strontium rhodium oxide (Sr<sub>2</sub>RhO<sub>4</sub>) (space group I4/mmm), pressure: 15 GPa
functional: DFT (LDA)
net moment: 0.00 μB per atom

YGa<sub>2</sub> intermetallic (space group P6/mmm)
functional: DFT-PBEsol
density of states at the Fermi level: 0.414 states/eV per atom
mean Fermi velocity: 6.371 10⁵ m/s

sulvanite-type NbCu<sub>3</sub>S<sub>4</sub>
functional: DFT-PBEsol
calculated band gap: 1.64 eV

WNb<sub>2</sub>Mo<sub>3</sub>Co<sub>7</sub> intermetallic (space group R3m), biaxially strained by -0.75% in the (11-20) plane
functional: DFT (r2SCAN)
net moment: 0.86 μB per atom

CoRuAl<sub>2</sub> intermetallic (space group P4/mmm)
functional: DFT-PBEsol
bulk modulus: 203 GPa

purple plague (Al<sub>2</sub>Au), +1.5% axial strain along [001] at fixed cross-section
functional: DFT-PBE
remark: without LO-TO splitting
top optical phonon: 248 cm⁻¹

Pt5Co4Pd (space group P4/m)
functional: DFT (r2SCAN)
net moment: 1.07 μB per atom

cubic HfPbO<sub>3</sub>
functional: TPSS
volume: 14.1 Å³ per atom
measured: HfPbO3 (Pbam): volume 14.12 Å³/atom (diffraction)

hexagonal GaTe (space group P63/mmc)
functional: PBE+D3(BJ)
energy of formation: -0.31 eV per atom
measured: GaTe (C2/m): formation enthalpy -78 kJ/mol (298 K, calorimetry)

Pd<sub>3</sub>AgCu<sub>2</sub>Sn<sub>2</sub> intermetallic (space group Pm)
functional: WC
density of states within about 0.2 eV of the Fermi level: 0.387 states/eV per atom

TiWZn<sub>6</sub> intermetallic (space group P4/mmm)
functional: vdW-DF2
density of states within about 0.2 eV of the Fermi level: 0.411 states/eV per atom

Sn2GeSi (space group Pmm2), -0.5% uniaxial strain along [001]
functional: GFN1-xTB (tight binding)
energy relative to the unstrained cell: 0.072 meV/atom
uniaxial stress, positive in tension: -0.206 GPa

aluminum vanadium telluride (AlVTe<sub>4</sub>) (space group P-6m2)
functional: DFT (LDA)
density of states within about 0.2 eV of the Fermi level: 0.704 states/eV per atom
spin polarisation near the Fermi level: -27.31 %
largest spin moment on one atom: 0.702 μB

lithium gallium aluminum germanide (Li<sub>2</sub>GaAlGe<sub>2</sub>) (space group R3m), shear strain of +1.8% between the [11-20] and [0001] directions
functional: DFT-PBE
energy relative to the unstrained cell: 0.786 meV/atom
shear stress: 0.749 GPa

bcc W
functional: rev-vdW-DF2
density of states within about 0.2 eV of the Fermi level: 0.467 states/eV per atom
mean Fermi velocity: 8.166 10⁵ m/s
shear modulus (Hill average): 154.6 GPa
Young's modulus (Hill average): 398.0 GPa
elastic constant C11: 532.5 GPa
elastic constant C12: 201.2 GPa
measured: shear modulus 160.6 GPa (293 K), Young's modulus 415 GPa (polycrystal, annealed, 99.5 wt% W), C11 523 GPa (single crystal, 293 K), C12 204.95 GPa (bcc)

W3Mo2 (space group Fmmm)
functional: PET-OMAD-S (machine-learned potential)
energy of formation: 0.00 eV per atom